Calculated properties

When NbFeSb (F-43m) is measured, the thermal conductivity is 14 W/(m K) (polycrystal, 295 K, laser flash).
Q: What does PET-OMat-S+D3(BJ) (machine-learned potential) give for niobium iron antimonide half-Heusler?
A: The average lattice thermal conductivity at 300 K is 30.04 W m⁻¹ K⁻¹ and the average lattice thermal conductivity of the isotopically pure crystal at 300 K is 30.35 W m⁻¹ K⁻¹.

Q: What does HSE06@PBE give for B3N2As (space group I-4m2)?
A: The computed smallest direct gap is 1.863 eV.

As measured, MgO (Fm-3m) has a band gap of 7.8 eV.
Q: What does HSE06@PBE give for rock-salt magnesia?
A: The computed band-gap energy is 6.5 eV.

In experiments on unstrained NbN (P-6m2), the volume is 10.44 Å³/atom (diffraction).
Q: What does PBE give for WC-type niobium mononitride (uniaxial strain ε = -2% along [11-20])?
A: The volume is 11 Å³/atom.

As measured, unstrained InP (cubic (-43m), F-43m) has a band gap of 1.35 eV.
Q: What does HSE06@PBE give for zinc-blende indium(III) phosphide (space group F-43m, no. 216) (ε$_{biax}$ = +1.5% in the (111) plane)?
A: The computed smallest direct gap is 1.080 eV.

Task: estimate the PBEsol result for KNa$_2$Sb (space group Fm-3m, no. 225) (at 6 GPa).
Answer: lowest optical phonon frequency at Γ (imaginary shown as negative) 133.6 cm⁻¹, average lattice thermal conductivity at 300 K 4.399 W m⁻¹ K⁻¹ and average lattice thermal conductivity of the isotopically pure crystal at 300 K 4.418 W m⁻¹ K⁻¹

Measurements on unstrained Mo (bcc, Im-3m) find a resistivity of 5.4 μΩ cm (293 K).
Q: What does r²SCAN give for bcc molybdenum (ε$_{biax}$ = +1.6% in the (001) plane)?
A: The room-temperature resistivity is 6 uOhm cm.

Task: estimate the mBJ result for anti-CdCl2-type cesium monoxide.
Answer: direction-averaged hole mass m$_h$ (harmonic mean) 2.857 mₑ

Task: estimate the PBEsol result for rock-salt NaBr (space group Fm-3m) (+3% biaxial strain in the (111) plane).
Answer: strain energy E$_s$ 3.948 meV/atom and average in-plane stress (σ$_{xx}$ + σ$_{yy}$)/2 (tensile > 0) 0.960 GPa

Experiment gives SnO2 (P42/mnm) at ambient pressure a band gap of 3.6 eV (300 K, optical).
Task: estimate the HSE06 result for rutile stannic oxide (at 3 GPa).
Answer: computed band-gap energy 2.8 eV

Task: estimate the PET-OMAD-S (machine-learned potential) result for GaBAs$_2$ (space group R3m, no. 160) (remark: without LO-TO splitting).
Answer: ω$_{max}$(Γ) 626 cm⁻¹

Task: estimate the PBEsol result for Mo2ZrCN2 (space group P3m1).
Answer: C33 428.0 GPa, C44 114.3 GPa, orientationally averaged unscreened plasma frequency 5.181 eV, Drude ħω_p (ab-plane component) 5.919 eV, bare c-axis plasma frequency ω$_p$,c 3.233 eV and direction-averaged ρλ 9.094 10⁻¹⁶ Ω m²

Q: What does PBE give for rhombohedral KO$_3$Nb (space group R3m, no. 160)?
A: The computed smallest direct gap is 3.405 eV.

Task: estimate the PBEsol+D3(BJ) result for rock-salt CaS (space group Fm-3m).
Answer: direction-averaged hole mass m$_h$ (harmonic mean) 0.446 mₑ

Task: estimate the LDA result for LiCo$_2$Ge (space group Fm-3m, no. 225).
Answer: mean density of states in a window of roughly ±0.2 eV centred on E$_F$ 0.633 states/eV per atom and avg. Fermi velocity v$_F$ 3.559 10⁵ m/s

When PbTe (Fm-3m) is measured, the highest zone-centre phonon is 31.69 cm⁻¹ (300 K, zone-centre TO phonon).
Q: What does LDA give for rock-salt lead(II) telluride (space group Fm-3m, no. 225) (remark: without LO-TO splitting)?
A: The ω$_{max}$(Γ) is 48 cm⁻¹.

Q: What does PBEsol give for ZrSb (space group Fm-3m, no. 225) (remark: without LO-TO splitting)?
A: The ω$_{max}$(Γ) is 206 cm⁻¹.

Q: What does PBEsol give for α-aluminum trifluoride (ε$_{biax}$ = +1.5% in the (0001) plane) (remark: without LO-TO splitting)?
A: The ω$_{max}$(Γ) is 698 cm⁻¹.

As measured, Pb (Fm-3m) has a shear modulus of 5.5 GPa (293 K), a Young's modulus of 16 GPa (thin rod), a C11 of 49.5 GPa (fcc, single crystal, 298 K) and a C12 of 42.3 GPa (single crystal, 298 K, adiabatic).
Q: What does PBEsol give for fcc metallic lead?
A: The mean density of states in a window of roughly ±0.2 eV centred on E$_F$ is 0.493 states/eV per atom, the avg. Fermi velocity v$_F$ is 14.25 10⁵ m/s, the G$_{Hill}$ is 12.37 GPa, the Young's modulus (Voigt–Reuss–Hill average) is 34.14 GPa, the C11 is 55.37 GPa and the C12 is 43.15 GPa.

Q: What does PET-OMAD-S (machine-learned potential) give for Al$_2$PSb (space group P-4m2, no. 115)?
A: The C44 is 42.19 GPa, the Voigt-Reuss-Hill Poisson ratio ν$_{VRH}$ is 0.282, the estimated Vickers hardness (empirical correlation) is 5.008 GPa, the polycrystalline longitudinal sound velocity is 5.574 km s⁻¹, the transverse sound velocity v$_t$ of the polycrystalline aggregate is 3.073 km s⁻¹ and the Debye characteristic temperature from elastic data is 351.4 K.

Task: estimate the AM05+SOC result for AlIn3N4 (space group P-43m) (remark: doubtful).
Answer: direction-averaged hole mass m$_h$ (harmonic mean) 0.954 mₑ

Task: estimate the r²SCAN+D3(BJ) result for Be2SeS (space group P-4m2).
Answer: volume 16 Å³/atom

Task: estimate the WC result for Na2Te (space group Fm-3m) (-0.8% biaxial strain in the (001) plane).
Answer: electron effective mass 0.22 mₑ

Experimentally, ZnS (F-43m) at ambient pressure has a volume of 19.84 Å³/atom (diffraction).
Task: estimate the PBEsol+D3 result for zinc-blende ZnS (space group F-43m, no. 216) (at 9 GPa).
Answer: volume 18 Å³/atom